Within PET-MAD-S 1.6 (machine-learned potential), Sc4CSe2S in Cmmm is found to have a volume of 18.0 Å³/atom.
Within r2SCAN+rVV10, Ca3Zn in Pnma is found to have a volume of 33.9 Å³/atom.
Within PBEsol, SrMgAgAl2 in Imm2 is found to have a volume of 22.8 Å³/atom.
Within MACE-MPA-0 (machine-learned potential), Zr4MnRh3 in P4/mmm is found to have a volume of 17.5 Å³/atom.
Within PBEsol, VIr2Zn in P4/mmm is found to have a volume of 13.5 Å³/atom.
Within PBEsol, schreibersite (Fe2NiP) is found to have a volume of 10.6 Å³/atom.
InAlS3 in R3c was studied in LDA, where its volume equals 18.9 Å³/atom.
FePt2Ni6 in C2/m was studied in r2SCAN, where its volume equals 11.9 Å³/atom.
CsAgRuBr3Cl3 in P1 was studied in PBEsol, where its volume equals 33.2 Å³/atom.
Within rVV10+U, SrCaMo2O8 in I-4 is found to have a volume of 14.0 Å³/atom.
Mn5Fe2Ni3 in P4/mmm was studied in SevenNet-l3i5 (machine-learned potential), where its volume equals 11.5 Å³/atom.
Within PBEsol, Cu2HgGeTe2S2 in Fmm2 is found to have a volume of 23.6 Å³/atom.
Within MACE-MPA-0 (machine-learned potential), CsRhS2 in C2/m is found to have a volume of 23.1 Å³/atom.
Within HSE12s, Ir4Mg3Si in Fmmm is found to have a volume of 13.8 Å³/atom.
Mo2Mn3Co in R-3m was studied in r2SCAN+rVV10, where its volume equals 11.9 Å³/atom.
Ca4AgCuN2 in Amm2 was studied in PBEsol, where its volume equals 19.1 Å³/atom.
Within MEAM (force field), Ti2Ni in Cmcm is found to have a volume of 15.1 Å³/atom. Measurements on Ti2Ni (Fd-3m) find a volume of 15.11 Å³/atom (diffraction).
SrCa4Ag2 in P21/m was studied in r2SCAN, where its volume equals 34.5 Å³/atom.
RhRu6 in C2/m was studied in PBEsol, where its volume equals 13.4 Å³/atom.
Within Stillinger-Weber (force field), CdHgZnS3 in P21 is found to have a volume of 23.1 Å³/atom.
Ta7NbC4 in Pm was studied in PBEsol, where its volume equals 13.6 Å³/atom.
Within PBEsol, Mg5Au6Ga in Immm is found to have a volume of 17.1 Å³/atom.
Sn3Si3Ge8 in Cm was studied in r2SCAN, where its volume equals 24.5 Å³/atom.
Within HSE06, K5RbBr6 in Cm is found to have a volume of 38.0 Å³/atom.